Task: estimate the HSE06 result for Zr2TiAu [P4/mmm] (-1.6% biaxial strain in the (100) plane) (remark: without LO-TO splitting).
Answer: ω_max(Γ) 252 cm-1

Q: What does vdW-DF3-opt1 give for AgAuTe2 [C2/m]?
A: The density of electronic states g(E) within roughly 0.2 eV on either side of the Fermi level is 0.306 states/eV per atom and the avg. Fermi velocity vF is 6.057 10⁵ m/s.

Q: What does PBEsol give for As1 Fr1 Na2 S4 [I-42m, tetragonal] ((100) plane strained biaxially by +2.25%) (remark: without LO-TO splitting)?
A: The ω_max(Γ) is 394 cm-1.

Task: estimate the PET-MAD-S 1.6 (machine-learned potential) result for HfTiGe2 [R-3m].
Answer: incompressibility 116 GPa

Q: What does PET-MAD-S 1.6 (machine-learned potential) give for Mg1 Rh1 Zn1 [P-62m, hexagonal]?
A: The C44 is 45.41 GPa, the Hill-averaged Poisson ratio is 0.385, the longitudinal wave velocity of the polycrystalline aggregate is 4.558 km s⁻¹, the speed of sound (shear waves, polycrystal) is 1.970 km s⁻¹ and the θD from elastic constants is 263.6 K.

Q: What does PET-OMat-S (machine-learned potential) give for NbVPt8 [Cmmm] (on the lattice of NbVAu8)?
A: The lowest ω_opt(Γ) (< 0 if imaginary) is 31.80 cm-1.

Task: estimate the SevenNet-l3i5+D3(BJ) (machine-learned potential) result for B2 Ba1 Bi2 O7 [R32, rhombohedral] (remark: without LO-TO splitting).
Answer: ω_max(Γ) 893 cm-1

Task: estimate the PET-OMat-S (machine-learned potential) result for MgCuNiAl [F-43m].
Answer: Voigt–Reuss–Hill shear modulus 52.64 GPa, Young's modulus (Voigt–Reuss–Hill average) 135.9 GPa, C11 146.0 GPa, C12 89.75 GPa, C44 79.99 GPa and Hill-averaged Poisson ratio 0.291

Task: estimate the HSE06 result for SrRhZnAl2 [I4mm].
Answer: lowest ω_opt(Γ) (< 0 if imaginary) 105.8 cm-1

Q: What does HSE06 give for Cu2 Mg1 S4 Si1 [I-42m, tetragonal]?
A: The calculated band gap Eg is 3.0 eV.
Experiment gives Cu2 Mg1 S4 Si1 (Pmn21) a band gap of 3.2 eV (powder, UV/Vis/NIR diffuse reflectance).

Task: estimate the HSE06 result for Ni5 Ta1 [Cmmm, orthorhombic] ((001) plane strained biaxially by -1.5%).
Answer: V/N 11 Å3/atom

Q: What does HSE06+D3(BJ) give for S4 Ti1 V1 [P2/m, monoclinic]?
A: The calculated band gap Eg is 0.0 eV.

Task: estimate the HSE06 result for ordered ZnZr0.5Ti0.5O3 [R3, rhombohedral].
Answer: mass density 5.569 g/cm^3, mean nearest-neighbour distance 1.957 Å, lattice parameter a 5.191 Å, unit-cell edge length c 14.02 Å and average of the 6 shortest interatomic distances from the Zr site 2.102 Å

Task: estimate the PBEsol+D3(BJ) result for magnesium thioaluminate (MgAl2S4) [P-42m, tetragonal].
Answer: calculated minimum direct energy gap 2.860 eV
In the lab, MgAl2S4 (Pnma) shows a band gap of 4.14 eV (single crystal, 300 K, optical energy gap).

Task: estimate the DD-r2SCANH result for Hf2 Pt1 S1 Se5 [P3m1, trigonal].
Answer: calculated minimum direct energy gap 1.780 eV

Task: estimate the BLYP result for O8 P2 Sn1 Sr1 [P-3, trigonal].
Answer: me* 0.67 mₑ